DFT results

Sb4S4BrI3 (space group Pm), +0.5% uniaxial strain along [001]
functional: PET-OMat-S+D3(BJ) (machine-learned potential)
volume: 28.3 Å³/atom

ordered W₀.₅Mo₀.₅Se₁.₅Te₀.₅, atomically thin sheet, +1.5% in-plane uniaxial strain perpendicular to the shortest lattice vector
functional: r²SCAN
hole mass (harmonic mean over directions): 0.537 m_e

HgMn₂SeTe₂ (space group #156)
functional: SevenNet-0 (machine-learned potential)
remark: not the ground state
elastic constant C44: 7.57 GPa
Poisson's ratio (Hill average): 0.395
longitudinal speed of sound in a polycrystal: 3.163 km/s
transverse speed of sound in a polycrystal: 1.320 km/s
elastic Debye temperature: 141.3 K

NaCoF4 (space group Pbcn)
functional: PBE+U
lattice constant a: 5.024 Å
lattice constant b: 5.666 Å
lattice constant c: 10.95 Å
experiment: a = 4.965, b = 5.516, c = 10.8 Å (Guinier X-ray powder diffraction, on the paper's own axes)

ordered W₀.₅Mo₀.₅Te₂, atomically thin sheet
functional: GGA-PBE
ionization potential: 4.79 eV

hafnium monosilicide (space group #65), in the TiSi lattice
functional: GGA-PBE
mean distance to the nearest neighbour: 2.641 Å
mean distance from the Hf site to its 12 nearest neighbours: 2.749 Å

IrMoSiGe (space group #25), at 6 gigapascals
functional: WC
density of states within about 0.4 eV of the Fermi level: 0.522 states/eV per atom

ordered Zn₀.₈₇₅Cd₀.₁₂₅S (space group #156)
functional: LDA
formation energy: -0.85 eV/atom

In₃SbAs₂ (space group #156)
functional: PBE0
calculated band gap: 0.00 eV

lithium tetrathioantimonate (space group #215)
functional: PBEsol+D3(BJ)
volume: 25.7 Å³/atom

SnBaO₂ (space group #160)
functional: GGA-PBE
electron effective mass: 1.11 m_e

ordered In₀.₂₅Al₀.₅Ga₀.₂₅As₀.₇₅Sb₀.₂₅ (space group #1), 58% unlike-species pairs, P1 ordering
functional: r2SCAN+D3(BJ)
calculated band gap: 0.81 eV

BaMgSe2 (space group R-3m), at 6 GPa
functional: MACE-MPA-0 (machine-learned potential)
lowest optical phonon at the zone centre (negative if imaginary): 112.0 cm⁻¹

SnNbS₂Se₂ (space group #156)
functional: PBE+D3(BJ)
density: 5.644 g/cm³
mean distance to the nearest neighbour: 2.582 Å
lattice constant a: 3.505 Å
lattice constant c: 11.99 Å
mean distance from the Sn site to its 6 nearest neighbours: 2.652 Å

NbZr₂HfO₈ (space group #82)
functional: MACE-MPA-0 (machine-learned potential)
elastic constant C11: 387.4 GPa
elastic constant C12: 132.9 GPa
elastic constant C13: 98.04 GPa
elastic constant C33: 322.5 GPa
elastic constant C44: 11.98 GPa

scheelite-type SrMoO4 (space group I41/a), +1% uniaxial strain along [001]
functional: GGA-PBE
volume: 15.3 Å³/atom
experiment: unstrained SrMoO4 (I41/a): volume = 14.59 Å³/atom (diffraction)